First-principles data

When MnGeCl₄ (space group C2/m) is calculated with rVV10, the largest spin moment on one atom is 4.482 μB.
We ran DFT (PBEsol) on neutral interstitial manganese (Mnᵢ) in Mn₃Rb₂S₄ (space group C2/m) (calculated in a cell of 36 atoms) (remark: not the ground state) and found that its largest shift of a host atom is 0.283 Å.
We ran hybrid DFT (HSE06) on La3NOS2 (space group C2/m) and found that its theoretical widest gap near the Fermi level is 2.922 eV and its theoretical gap between filled and empty levels is 2.922 eV.
When manganese incorporated on the niobium sublattice (Mn_Nb) (5-fold site) in tetragonal Nb₄N₃ (1 of 20 replaced) is calculated with DFT (r2SCAN), the substitution energy is 1.2 eV.
When RuO₂ (space group P4₂/mnm) is calculated with DFT (r2SCAN), the volume is 10 Å³/atom. Experimentally, it has a volume of 10.46 Å³/atom (diffraction).
We ran HSE12s on Rh₂Pt₂Ca₃Ge₄ (space group Immm) and found that its density of states within about 0.4 eV of the Fermi level is 0.320 states/eV per atom.
When Tl substituting for In (site 2 of 3) in Pt3In2 (space group P63/mmc) (1 in 16) is calculated with MACE-MPA-0 (machine-learned potential), the substitution energy is 1.0 eV.
We ran hybrid DFT (HSE06) on Sb₄SiSe₄S₄ (space group Imm2) and found that its mean distance from S to its nearest neighbour is 2.338 Å.
When AuScBaSe₃ (010) (space group P2₁/m) (6.1 Å thick film) is calculated with HISS, the theoretical band gap is 2.2 eV.
When a neutral Si vacancy (site 14 of 14) in SnGeSi14 (space group R3m) (48-atom cell, from the pure elements) is calculated with hybrid DFT (HSE06) (remark: doubtful: it includes the strain energy of another functional's geometry), the defect formation energy is 2.1 eV.
We ran MS-PBEl on SnTe₃ (space group P4/nmm) (remark: doubtful: it includes the strain energy of another functional's geometry) and found that its energy of formation is -0.1 eV/atom.
We ran DFT (PBEsol) on ZnNi₂Co (space group R3̄m) (remark: without LO-TO splitting) and found that its top optical phonon is 289 cm-1.
When GaInHf₄C₂ (space group C2/m) is calculated with DFT (r2SCAN), the density is 11.35 g/cm³, the mean distance to the nearest neighbour is 2.450 Å, the lattice constant a is 29.36 Å, the lattice constant b is 3.294 Å, the lattice constant c is 5.693 Å and the β of the conventional cell is 101.2 °.
When vanadium incorporated on the silicon sublattice in zircon-type ZrSiO₄ (1 of 8 replaced) is calculated with r²SCAN+rVV10, the substitution energy is 2.3 eV.
We ran SOGGA on Mg2Zr2PdAuIn2 (space group P-4m2) and found that its volume is 19 Å³/atom.
When PdK₂S₂ (010) (space group Cmc2₁) (5.7 Å thick film) is calculated with DFT-LDA (remark: doubtful: it includes the strain energy of another functional's geometry), the surface energy is 0.4 J/m2.
When a neutral tin vacancy defect (Vac_Sn) (6-fold site) in Sn₂TlAgCl₆ (space group P1) (pure-element reservoirs, 30-atom supercell) is calculated with DFT (PBEsol), the defect formation energy is 1.5 eV.
We ran vdW-DF-C09 on the (001) surface of CoCu2Al8 (space group C2/m) (5.0 Å film) and found that its work function is 3.9 eV.
When Ag₃Pd₂Mg₃ (space group P6̄2m) is calculated with DFT (PBEsol), the energy of formation is -0.4 eV/atom.
We ran HSE06+D3 on Pd2S3 (space group Pmmn) and found that its lattice constant a is 5.712 Å, its lattice constant b is 5.800 Å, its lattice constant c is 6.398 Å, its density is 4.842 g/cm³, its mean distance to the nearest neighbour is 2.228 Å and its mean spacing of the layers is 6.398 Å.
We ran DFT (PBEsol) on Ca₂SiSe₄ (space group Cmmm) and found that its lattice constant a is 8.522 Å, its lattice constant b is 11.52 Å, its lattice constant c is 3.787 Å, its density is 3.788 g/cm³, its mean distance to the nearest neighbour is 2.619 Å and its mean distance from Se to its nearest neighbour is 2.522 Å.
We ran GFN1-xTB (tight binding) on Cu₂AgI₄ (space group C2) and found that its density of states within about 0.4 eV of the Fermi level is 1.499 states/eV per atom.
When AlPtLi₂ (110) (space group F4̄3m) (6.4 Å thick film) is calculated with DFT (r2SCAN), the density of states within about 0.2 eV of the Fermi level is 0.391 states/eV per atom.
We ran HISS on LaSb₂ (010) (space group P2₁/c) (14.5 Å thick film) (remark: doubtful: it includes the strain energy of another functional's geometry) and found that its surface energy is 0.7 J/m2.